First-principles data

At the r2SCAN meta-GGA level, SiO2: α-quartz with 3 C and 1 H added, and 3 Si removed, in charge state +1, structure 1b95ac shows an energy relative to the starting structure of -0.17 eV.

According to our DFT code (PBE), osmium (0001) held at 25 °C under a pressure of 100 Pa (remark: counted from water less hydrogen) has an energy of oxygen in the adsorbed state of -0.06 eV.

According to r2SCAN meta-GGA, the (201) CaPtGe surface (space group Pnma) has a surface energy per unit area of 1.02 J m⁻².

According to DFT (PBEsol), Er2NiBi2 (space group R3m) has a ρ_calc of 10.88 g/cm^3 and a D(EF) of 0.18 per eV per atom.

At the VASP (PBEsol, Makov-Payne) level, threefold vacancy beside Mg in polar HfO2 at Δμ(O) = −2 eV shows a thermal ionization energy of the first trapped electron of 1.06 eV, a defect relaxation energy for the first captured electron of 1.04 eV, a defect correlation energy U of 0.339 eV and a binding energy E_bind of 1.67 eV.

According to r2SCAN+rVV10, KBa3IO7 (space group R3m) (spin polarisation off) has a ρ_calc of 4.45 g/cm^3 and a cohesive energy per atom of 4.12 eV/atom.

According to HSE06 hybrid DFT, tantalum oxynitride (TaON) (space group C2/m) has a calculated direct gap Eg^dir of 3.66 eV. In the lab, TaON (C2/m) shows a smallest direct gap of 2.59 eV (powder, optical).

At the r2SCAN meta-GGA level, LaGdCu4 (space group P6/mmm) shows a ρ_calc of 7.79 g/cm^3, a decomposition energy ΔEd (compound minus competing phases) of 2 meV/atom, a cohesive energy per atom of 4.12 eV/atom and a D(EF) of 0.56 per eV per atom.

According to r2SCAN meta-GGA, strontium tetraborate (SrB4O7) (space group Pmn21) has a net spin moment of 0.00 μB per atom.

At the r2SCAN meta-GGA level, Cu: the Cu(111) surface with 1 Cu, 2 O and 1 S added, structure e35e62 shows an energy relative to the starting structure of -1.74 eV.

According to r2SCAN+rVV10, cadmium pyroniobate (Cd2Nb2O7) (space group Fd-3m) has a net spin moment of 0.00 μB per atom.

According to r2SCAN meta-GGA, GaHf2N3 (space group R-3m) has a volume of 13.3 Å³ per atom.

At the r2SCAN meta-GGA level, RhGe (space group Pnma) shows a volume of 15.1 Å³ per atom. As measured, it has a volume of 15.01 Å³/atom (diffraction).

According to r2SCAN meta-GGA, Tb3Ni2Cd3 (space group Amm2) (remark: 4f moments left out) has a net spin moment of 0.00 μB per atom.

According to DFT (PBE), the (0001) CsTa3Se6 surface (space group P-31m) has a surface energy per unit area of 0.18 J m⁻².

According to r2SCAN meta-GGA, NaSr3SbO6 (space group R-3c) has a volume of 14.5 Å³ per atom.

At the r2SCAN+rVV10 level, Sr3Sn4Se7 (space group P1) shows a ρ_calc of 5.28 g/cm^3, a decomposition energy ΔEd (compound minus competing phases) of 38 meV/atom and a cohesive energy per atom of 4.02 eV/atom.

At the r2SCAN meta-GGA level, Si: silicon with 1 B, 1 N and 2 H added, and 1 Si removed, structure b0ebb1 shows an energy relative to the starting structure of -0.52 eV.

At the HSE06 hybrid DFT level, ReTeS (space group F-43m) shows a calculated direct gap Eg^dir of 1.15 eV.

At the r2SCAN+rVV10 level, the (102) face of tungsten trioxide (WO3) (space group P21/c) shows an ionisation potential from a semi-local functional of 9.18 eV and an electron affinity at the semilocal level of 6.84 eV.

At the HSE06 with charge correction, and PBE+U band edges corrected to HSE06 level, the calcium–oxygen defect pair in the Al16Ga18In2N36 lattice shows an Et − Ev of 0.5598 eV and a luminescence photon energy of 2.88 eV.

At the r2SCAN+rVV10 level, the (100) face of actinium nitride (AcN) (space group Fm-3m) shows a surface energy per unit area of 0.68 J m⁻².

At the VASP (PBEsol) level, 4H-SiC with aluminum and nitrogen doping concentrations of 10^20.7 and 10^19 cm^-3, respectively, grown at 1600 °C and anion share 0.7 shows a log10 of the free hole concentration p in cm⁻³ of 20.69, an acceptor level measured from the valence-band edge of 0.160 eV, a log10 of the compensating charge density in cm⁻³ of 18.28 and a μ − μ_sat of 0.509 eV.

According to DFT (PBE), YZrAs (space group P4/nmm) has a calculated band gap Eg of 0.00 eV.